## Rb2Pd3Se4 [Fmmm]
r²SCAN results
mean electron effective mass: 0.71 m_e

## BaLi2SiTe3Se [Cm]
rev-vdW-DF2 results
hole mass (harmonic mean over directions): 0.540 m_e

## Sr2Cu [I4/mcm]
r²SCAN results
resistivity times mean free path, ρλ (along c): 18.20 10⁻¹⁶ Ω m²

## Na2CrSnI6 [R3]
PBEsol+SOC results
density of states within about 0.2 eV of the Fermi level: 0.341 states/eV per atom
largest spin moment on one atom: 3.600 μB
largest orbital moment on one atom, in size: 0.047 μB

## InGa2AlAs4 [I-4]
HSE06 results
lowest optical phonon at the zone centre (negative if imaginary): 76.49 cm⁻¹

## TaMnIr2 [I-4m2]
PBEsol+SOC results
remark: not the ground state
density of states within about 0.2 eV of the Fermi level: 0.832 states/eV per atom
largest spin moment on one atom: 2.637 μB
largest orbital moment on one atom, in size: 0.109 μB

## Ga3AlPAs3 [Amm2], +1.5% isotropic strain within the (001) plane
r²SCAN results
remark: without LO-TO splitting
highest zone-center phonon frequency: 371 cm-1

## CdZn4SSe4 [I-4m2]
WC results
volume: 23.2 Å³/atom

## Sc3Al4Ge2 [P-62m], using the Y3Al4Ge2 cell parameters
PBEsol results
resistivity from phonons at 300 K (in the basal plane): 106.2 μΩ cm
resistivity from phonons at 300 K (along c): 86.64 μΩ cm
electron-phonon coupling constant λ: 0.617
electrons' mean free path at 300 K: 2.569 nm

## SrLuAgSe3 [Cmcm]
PET-OMAD-S (machine-learned potential) results
shear modulus (Hill average): 17.23 GPa
Young's modulus (Hill average): 46.04 GPa
Poisson's ratio (Hill average): 0.336
longitudinal speed of sound in a polycrystal: 3.165 km/s
transverse speed of sound in a polycrystal: 1.573 km/s
elastic Debye temperature: 181.9 K

## V3AlC2 [P6_3/mmc]
HSE06 results
elastic constant C33: 401.3 GPa
elastic constant C44: 178.8 GPa
Poisson's ratio (Hill average): 0.197
longitudinal speed of sound in a polycrystal: 9.194 km/s
transverse speed of sound in a polycrystal: 5.649 km/s
elastic Debye temperature: 844.2 K

## dizirconium silicide [I4/mcm], +0.8% isotropic strain within the (001) plane
r²SCAN results
volume: 19.6 Å³/atom
expt.: unstrained Zr2Si (I4/mcm): volume 19.29 Å³/atom (diffraction)

## Cs2PoBrCl5 [I4mm], +2% biaxial strain in the (100) plane
PBEsol results
volume: 34.2 Å³/atom

## MnPt2 [Immm]
PBEsol results
remark: not the ground state
net magnetic moment: 1.12 μB/atom

## Pd4Pt [Fmmm]
HSE06 results
density of states within about 0.4 eV of the Fermi level: 1.265 states/eV per atom

## Al4AsSbBi2 [P2/m], P = 0.5 GPa
PBEsol results
remark: without LO-TO splitting
highest zone-center phonon frequency: 272 cm-1

## Sn3CGe2 [I-4m2]
PBEsol results
density of states within about 0.2 eV of the Fermi level: 0.167 states/eV per atom
shear modulus (Hill average): 33.51 GPa
Young's modulus (Hill average): 86.26 GPa
elastic constant C11: 111.6 GPa
elastic constant C12: 42.68 GPa
elastic constant C13: 49.40 GPa

## sodium metaborate [Cmc2_1], uniaxial [010] strain of -1.5%
HSE06 results
longest distance from Na to its first shell of neighbours: 2.394 Å
mean transverse strain: 0.930 %

## WPt2 [Immm]
r²SCAN results
lattice constant a: 2.771 Å
lattice constant b: 3.958 Å
lattice constant c: 8.298 Å
density: 20.95 g/cm³
mean distance to the nearest neighbour: 2.729 Å
shortest distance from Pt to its first shell of neighbours: 2.708 Å

## CrSbF6 [R-3], +4.5% shear deformation between [1-100] and [0001]
HSE06 results
lowest optical phonon at the zone centre (negative if imaginary): 40.91 cm⁻¹

## YScIn2N4 [R-3m], P = 5 GPa
MACE-MPA-0 (machine-learned potential) results
volume: 12.6 Å³/atom

## PbHfO3 [R3m]
HSE12s results
volume: 14.1 Å³/atom
expt.: PbHfO3 (Pbam): volume 14.12 Å³/atom (diffraction)

## ordered Bi2S2.5Te0.5 [C2/m]
PBEsol results
shear modulus (Hill average): 14.15 GPa
Young's modulus (Hill average): 35.06 GPa
Poisson's ratio (Hill average): 0.239
longitudinal speed of sound in a polycrystal: 2.577 km/s
transverse speed of sound in a polycrystal: 1.509 km/s

## rhombohedral aluminium trifluoride
PBEsol results
shear modulus (Hill average): 62.46 GPa
Young's modulus (Hill average): 123.5 GPa
elastic constant C11: 109.8 GPa
elastic constant C12: -41.75 GPa
elastic constant C13: 28.62 GPa
elastic constant C33: 169.0 GPa